Calculated properties

Au₃HfTe₄ in P4̄3m | r2SCAN+rVV10 | mean atomic volume: 29 Å³ per atom
AlTaO₄ in I4₁/a | r2SCAN meta-GGA | mean atomic volume: 10 Å³ per atom [expt.: AlTaO4 (C2/m): volume 11.73 Å³/atom (diffraction)]
RbCuAsCl₆ in C2 | r2SCAN+rVV10 | mean atomic volume: 28 Å³ per atom
Y2Ru3Ga5 in Ibam | r2SCAN meta-GGA | mean atomic volume: 18 Å³ per atom
LaNiOs in Imma | r2SCAN meta-GGA | mean atomic volume: 18 Å³ per atom
Fr₃MnH₆ in Fm3̄m | r2SCAN meta-GGA | mean atomic volume: 21 Å³ per atom
Na₆ZnBr₆Cl₂ in Fm3̄m | r2SCAN+rVV10 | mean atomic volume: 25 Å³ per atom
MnFe3B4 in Pmm2 | r2SCAN meta-GGA | mean atomic volume: 8 Å³ per atom
PdAu₂Zn₇ in P3m1 | r2SCAN meta-GGA | mean atomic volume: 16 Å³ per atom
Cs2CdZn2S4 in C2/m | r2SCAN+rVV10 | mean atomic volume: 25 Å³ per atom
Mg₃RhPt₂ in P3̄m1 | r2SCAN meta-GGA | mean atomic volume: 15 Å³ per atom
CsPaSe₂ in P2₁/m | r2SCAN+rVV10 | mean atomic volume: 32 Å³ per atom
Mg11Ir4In9 in Cmmm | r2SCAN meta-GGA | mean atomic volume: 20 Å³ per atom
Co(OH)₂ in C2/m | r2SCAN+U+rVV10 | mean atomic volume: 8 Å³ per atom
K₂CoBr₂F₂ in C2/m | r2SCAN+U | mean atomic volume: 23 Å³ per atom
SrNiRuB2 in I-4m2 | r2SCAN meta-GGA | mean atomic volume: 15 Å³ per atom
FeI₂Cl₂ in Cmmm | r2SCAN+U+rVV10 | mean atomic volume: 30 Å³ per atom
Y₃In₃ZrSe₈ in R3̄m | r2SCAN+rVV10 | mean atomic volume: 29 Å³ per atom
Ca₂MgAu₆ in P3̄m1 | r2SCAN meta-GGA | mean atomic volume: 21 Å³ per atom
Ba₂InSbTe₅ in Pnma | r2SCAN+rVV10 | mean atomic volume: 36 Å³ per atom [expt.: volume 35.34 Å³/atom (153 K, diffraction)]
CuNiO2 in P63/mmc | r2SCAN+U | mean atomic volume: 11 Å³ per atom
EuHg₅ in Cmmm | r2SCAN meta-GGA | mean atomic volume: 26 Å³ per atom
Gd₆ZnSi₂S₁₄ in P3 | r2SCAN meta-GGA | mean atomic volume: 21 Å³ per atom
PrCo₂B₂ in I4/mmm | r2SCAN meta-GGA | mean atomic volume: 13 Å³ per atom